First-principles data

Within r²SCANh, KBa16Cu15O24 (Cm) is found to have an enthalpy of formation of -1.86 eV atom⁻¹.
Ca₈In₃ (#2) was studied in DFT (r2SCAN), where its enthalpy of formation equals -0.42 eV atom⁻¹.
The (10-10) surface of Ti2AlN (P63/mmc) was studied in DFT (r2SCAN), where its energy of hydrogen adsorption with the regularized-restored SCAN (r²SCAN) functional equals -0.882 eV.
orthorhombic LaInO₃ was studied in a search for surface states (r²SCAN) (remark: may differ on a face or cut of like energy), where its calculated band gap narrowing due to unoccupied surface states equals 0.56 eV, its calculated energy by which filled surface states extend into the bandgap equals 0.18 eV and its calculated portion of the bandgap spanned by surface states equals 0.73 eV.
Rb₂TiO₃ (#64) was studied in r²SCAN+rVV10, where its incompressibility equals 38 GPa.
a (1 1 1)-oriented GdFe₄Al₈ surface (#139) was studied in DFT (r2SCAN), where its E_surf equals 1.77 J m⁻².
Within DFT (r2SCAN), Fe₄Ni₅ (#139) is found to have a ρ_calc of 8.53 g/cm3, an energy above the convex hull of competing phases of 30 meV/atom, an E_coh of 4.74 eV atom⁻¹ and a density of states at the Fermi level of 0.98 per eV per atom.
TiTe₇S₁₆ (#166) was studied in HSE06+D3, where its ρ_calc equals 4.41 g/cm3 and its energy above the convex hull of competing phases equals 131 meV/atom.
β-MoB₂ was studied in r²SCAN+rVV10, where its V/N equals 9.1 Å³ per atom. Experimentally, MoB2 (P6/mmm) has a volume of 8.27 Å³/atom (diffraction).
Within the study of a defect (r²SCAN, against HSE06's band edges), interstitial Rh in Al2SiTe (I-42d) is found to have an E_form (mid-gap Fermi level, growth conditions favoring the defect) of 3.54 eV and an interstitial E_f at EF = Eg/2 (elemental chemical potential) of 0.69 eV.
BeGeAs2 (I-42d) was studied in derived from a search for surface states (r²SCAN) (remark: may differ on a face or cut of like energy), where its semi-local surface gap normalised to the bulk value, Eg,surf/Eg,bulk equals 49 %.
a (1 0 1̄)-oriented Th₂CBr₃ surface (#12) was studied in r²SCAN+rVV10, where its E_surf equals 0.27 J m⁻².
Sc₂CdN (#194) was studied in DFT (r2SCAN), where its G equals 44 GPa and its E equals 115 GPa.
Within DFT (r2SCAN), a (1 1 1)-oriented NaAlP₂S₆ surface (#43) (remark: may be polar) is found to have an E_surf of 0.26 J m⁻².
Within DFT (r2SCAN), AgCuAl2Se4 (I-42m) is found to have a V/N of 23.0 Å³ per atom.
K₂₄Ag₇BiF₄₈ (#2) was studied in DFT (r2SCAN), where its enthalpy of formation equals -2.41 eV atom⁻¹.